We ran hybrid DFT (HSE06) on the (110) facet of CoSn4 (Ccce, no. 68) (8.2 Å thick film) and found that its calculated E_gap is 0.00 eV.

We ran DFT (r2SCAN) on a film, in (10-11) orientation, of LaZn2As2 (ca. 10 Å thick, in the ordered crystal's own setting, outermost Zn sites occupied by Ga) and found that its density of states within about 0.2 eV of the Fermi energy is 0.258 states/eV per atom.

We ran HSEsol on Cu substituting for Ag in AgBC4N4 (P-43m) (1 in 4) and found that its calculated largest energy gap near the Fermi level is 5.012 eV and its calculated electronic gap between occupied and empty levels is 5.012 eV.

When CsBr2 (I4/mmm) is calculated with DFT (PBEsol), the atomic volume is 43.0 Å³ per atom.

When D03 Fe3Ni is calculated with hybrid DFT (HSE06), the total magnetic moment per atom is 2.47 μB per atom.

We ran hybrid DFT (HSE06) on the (101) facet of Ag4Al (I4/m, no. 87) (10.2 Å thick film) and found that its vacuum work function is 4.11 eV.

We ran DFT (r2SCAN) on SrPt2CuSi2 (P-3m1) and found that its density of states within about 0.4 eV of the Fermi energy is 0.315 states/eV per atom.

We ran DFT (r2SCAN) on an Au-on-Cu substitution (Au_Cu) in Ni2CuBi4 (P21/m, no. 11) (1 of 4 replaced) (remark: doubtful: the cells may differ in a second way, such as a distortion that only some of them made, so their differences needn't come from the stated change) and found that its density of states within about 0.4 eV of the Fermi energy is 0.356 states/eV per atom.

We ran r2SCAN+rVV10 on LiMgPdSn-type TiFeCoSn (remark: doubtful) and found that its total magnetic moment per atom is 0.43 μB per atom.

We ran MACE-MPA-0 (machine-learned potential) on CdAl4As4Se (R3m, no. 160) and found that its ΔE_f is -0.50 eV per atom.

We ran DFT (PBEsol) on Cu3AsSe4 (Pmn21, no. 31) and found that its ΔE_f is -0.12 eV per atom. Measurements on Cu3AsSe4 (I-42m) find a formation enthalpy of -150 kJ/mol (at 298 K, by electromotive force measurements).

We ran DFT (r2SCAN) on a Sn-on-Bi substitution (Sn_Bi) in SrCuBi (P-6m2, no. 187) (1 of 8 replaced) and found that its length of lattice vector a is 4.557 angstrom, its lattice constant c is 4.670 angstrom, its average bond length at the dopant site (3 nearest neighbors) is 2.548 angstrom and its relative change in volume per atom is -0.240 %.

When the (110) surface of Ta2W2VC5 (I4/mmm) (8.7 Å film) is calculated with DFT (r2SCAN), the mean nearest-neighbor separation is 2.083 angstrom, the separation of the film's two opposite outermost atomic planes is 6.749 angstrom and the smallest interatomic separation is 2.008 angstrom.

When VW4Si10 (Fmmm, no. 69) is calculated with rev-vdW-DF2, the density of states within about 0.4 eV of the Fermi energy is 0.230 states/eV per atom.

We ran DFT (r2SCAN) on the (110) facet of V5RhPt4 (P4/mmm, no. 123) (7.6 Å thick film) and found that its calculated E_gap is 0.00 eV.

We ran DFT (r2SCAN) on a Sr-on-Y substitution (Sr_Y) in perovskite YGaO3 (1 of 8 replaced) and found that its substitution energy E_sub is 4.71 eV.

We ran v2-sregTM on the (11-20) facet of TiTa2WN4 (P3m1, no. 156) (7.2 Å thick film) and found that its vacuum work function is 4.49 eV.

When the (010) facet of Fe5As (Cmmm, no. 65) (11.8 Å thick film) is calculated with DFT (r2SCAN), the density of states within about 0.2 eV of the Fermi energy is 0.712 states/eV per atom, the near-E_F spin polarization is -44.28 % and the largest atomic spin magnetic moment is 3.091 Bohr magnetons.

We ran revTPSS on the (001) facet of pyrite-type GeN2 (9.4 Å thick film) and found that its ionisation energy is 4.93 eV.

We ran DFT (r2SCAN) on a neutral Sc vacancy (V_Sc) (site 3 of 4) in Sc4HfTiO10 (Cm, no. 8) (48-atom cell, μ_i = μ_i(pure element)) and found that its formation enthalpy is 15.00 eV.

We ran DFT (LDA) on the (010) facet of MgCdS2 (Pmc21, no. 26) (7.0 Å thick film) and found that its conduction band minimum below the vacuum level is 4.29 eV.

When a neutral H vacancy in Li4HF3 (Pm-3m) (32-atom cell, from the pure elements) is calculated with DFT (PBEsol), the formation enthalpy is 1.86 eV.

When skutterudite BaFe4Sb12 is calculated with DFT (PBEsol), the density of states within about 0.4 eV of the Fermi energy is 0.745 states/eV per atom, the near-E_F spin polarization is -41.93 % and the largest atomic spin magnetic moment is 0.495 Bohr magnetons.

We ran hybrid DFT (HSE06) on the (11-20) facet of MgHg3SeTe3 (R3m, no. 160) (6.8 Å thick film) and found that its calculated E_gap is 1.69 eV.